Sr2TaN3 (space group Cmc2_1)
functional: r²SCAN
ρ: 5.86 g/cm^3
crystal binding energy relative to isolated atoms: 5.68 eV atom⁻¹

CsTl4Br5 (space group P4/m)
functional: GGA-PBE
net spin moment: 0.00 μB per atom

EuCd(CO3)2 (space group R-3)
functional: r²SCAN
remark: the magnetic order is undecided
max. atomic moment: 6.75 Bohr magnetons
magnetisation μ_0M: 0.64 T
spin polarization ratio at the Fermi energy (absolute value): 73 %
energy of the lowest non-ferromagnetic order relative to the ferromagnetic state: -1 meV per magnetic atom

orthorhombic palladium diselenide
functional: r2SCAN+rVV10
work function difference ΔΦ between the two faces of a free-standing layer: 0.00 eV

Ac2AlTiO6 (space group I4/mmm)
functional: r2SCAN+U
signed distance to the hull of all other phases (positive above): 6 meV atom⁻¹

La2SbO2 (space group I4/mmm)
functional: r²SCAN
calculated E_gap: 0.00 eV
experimental value: La2SbO2 (anti-ThCr2Si2 type tetragonal, I4/mmm): band gap = 0.17 eV (film, optical absorption)

tulameenite (FePt2Cu)
functional: r2SCAN+rVV10
E_f: -0.30 eV atom⁻¹

CsHgInF6 (space group Pmmm)
functional: HSE
calculated E_gap: 3.81 eV

Ba3AsI3 (space group P2_13)
functional: r2SCAN+rVV10
net spin moment: 0.00 μB per atom

PdO2 (palladium dioxide) (space group P6_3mc)
functional: HSE
calculated minimum direct energy gap: 2.90 eV

PtSbAs (space group P2_13)
functional: r²SCAN
volume per atom: 20.4 Å³/atom

Lu2Cu5Sc3S10 (space group P1)
functional: the learned potential PET-MAD, at its own relaxed structure and not DFT's
volume V after geometry optimisation with a machine-learned force field: 18.91 Å³/atom
MLFF-predicted E_form after MLFF relaxation: -1.496 eV atom⁻¹
machine-learned force field energy above the hull of competing phases at MLFF-optimised geometries: 29 meV atom⁻¹